DFT results

* rock-salt BaS (space group Fm-3m): PW91 theoretical min. direct gap 2.219 eV [experiment: smallest direct gap 3.94 eV (NaCl structure, 2 K, at X)]
* Ge1 Hf1 Mg2 O6 (space group No. 146): PBE (remark: doubtful: it includes the strain energy of another functional's geometry) formation enthalpy -2.56 eV/atom
* diamond (C): HSE06 theoretical min. direct gap 7.027 eV [experiment: smallest direct gap 7.12 eV (diamond, single crystal, 133 K, reflectance)]
* NiAs-type ScTe: r2SCAN theoretical band-gap energy 0.00 eV
* GePb5C5Sn (space group Cm): MACE-MPA-0 (machine-learned potential) volume per atom 20.2 Å³/atom
* rock-salt RbI (space group No. 225): PBE+D4 volume per atom 50.4 Å³/atom [experiment: volume 49.47 Å³/atom (diffraction)]
* AgAl₃ intermetallic (space group No. 221): MACE-MPA-0 (machine-learned potential) volume per atom 16.7 Å³/atom
* 19H-SiC (space group P3m1): r2SCAN unit-cell parameter a 3.077 angstrom, c lattice constant 47.84 angstrom, ρ_calc 3.225 g/cm^3, average nearest-neighbor distance ⟨d_NN⟩ 1.884 angstrom, min. C–1NN distance 1.883 angstrom, distance from carbon to the furthest atom in its first coordination sphere 1.894 angstrom [experiment: a = 3.079, c = 47.85 Å (19H); SiC (phase not stated): density 3.2 g/cm³ (fibre)]
* FeCo₆Pt₇ intermetallic (space group No. 123), -1.5% biaxial strain in the (001) plane: EAM (force field) volume per atom 12.8 Å³/atom
* Au₅AgSn₆ intermetallic (space group No. 164): PBEsol near-Fermi-level density of states (DOS, window half-width ≈ 0.4 eV) 0.339 states/eV per atom
* simple cubic Ge: PBEsol electronic DOS g(E_F) 0.488 states/eV per atom, second-order elastic constant C44 10.86 GPa
* Mo3 S3 Se5 W1 (space group No. 156), +2.4% biaxial strain in the (0001) plane: HSE06@PBE theoretical min. direct gap 1.790 eV